Calculated properties

formula  space group  case  experiment  theory  remark  result
AlB2-type NbB2  P6/mmm  [0001] axis strained uniaxially by +0.5%  -  GGA-PBEsol  -  mean ε_trans -0.126 %
zinc-blende ZnS  F-43m  +3% biaxial strain in (001), no Poisson relaxation  unstrained ZnS (zincblende, F-43m): band gap = 3.7 eV (300 K)  GGA-PBE  -  calculated VBM–CBM gap 1.90 eV
cubic Li3NaI4  Pm-3m  -  -  GGA-PBE  -  volume per atom 29.4 Å³ per atom
trigonal AlYScN3  P3m1  -  -  LDA  without LO-TO splitting  top zone-centre optical mode 675 1/cm
antifluorite Li2Se  -  -  volume = 18.05 Å³/atom (diffraction)  revPBE  -  volume per atom 18.9 Å³ per atom
tetragonal Na2ClF  P4/mmm  -  -  GGA-PBEsol  -  calculated VBM–CBM gap 5.15 eV
tetragonal Al2GaScN4  P-42m  +3.6% biaxial strain in (001), no Poisson relaxation  -  GGA-PBEsol  -  average nearest-neighbor distance 1.986 Å; distance from aluminum to the closest atom in its first coordination shell 1.962 Å; distance from aluminum to the furthest atom in its first coordination sphere 1.962 Å
cubic InCu2Ti  Fm-3m  in the TiCu2Al lattice  -  LDA  -  mean density of states in a window of roughly ±0.2 eV centred on EF 0.414 states/eV per atom; average band velocity magnitude at EF 4.997 10⁵ m/s; Voigt–Reuss–Hill shear modulus 76.85 GPa; Young's modulus (Voigt–Reuss–Hill average) 207.6 GPa; elastic stiffness c11 274.9 GPa; elastic stiffness c12 209.8 GPa
NbIr3  Pm-3m  -  -  PET-OMAD-S (machine-learned potential)  -  longitudinal wave velocity of the polycrystalline aggregate 5.428 km/s; S-wave velocity of the polycrystalline material 3.174 km/s; elastic Debye temperature θD 428.3 K
tetragonal TiWC  I-4m2  -  -  r²SCAN  -  frequency of the lowest Γ-point optical mode (negative values denote imaginary frequencies) 115.0 1/cm
B3 ZnO  -  [110] axis strained uniaxially by -2.4%  unstrained ZnO (P63mc): electron mass = 0.24 m_e (298 K)  GGA-PBE  -  electron effective mass m* 0.12 mₑ
hcp Re  P6_3/mmc  under 7.5 GPa pressure  Re (P63/mmc) at ambient pressure: volume = 14.71 Å³/atom (diffraction)  EAM (force field)  -  volume per atom 14.4 Å³ per atom
cubic ZnCd  Fd-3m  -  -  PET-MAD-S 1.6 (machine-learned potential)  -  volume per atom 18.2 Å³ per atom
ZrNbSi2  R-3m  -  -  r²SCAN  -  ΔEf -0.50 eV atom⁻¹
cubic LaB6  Pm-3m  under 10 GPa pressure  LaB6 (Pm-3m) at ambient pressure: volume = 10.26 Å³/atom (diffraction)  GGA-PBEsol  -  volume per atom 9.6 Å³ per atom
tetragonal VTi2C3  I4/mmm  -  -  r²SCAN  -  mean density of states in a window of roughly ±0.2 eV centred on EF 0.335 states/eV per atom; free-carrier plasma energy averaged over all directions 4.586 eV; bare in-plane plasma frequency ωp,ab 4.428 eV; unscreened plasma frequency along c 4.888 eV; ρ0λ averaged over transport directions 11.70 10⁻¹⁶ Ω m²; basal-plane ρλ 12.04 10⁻¹⁶ Ω m²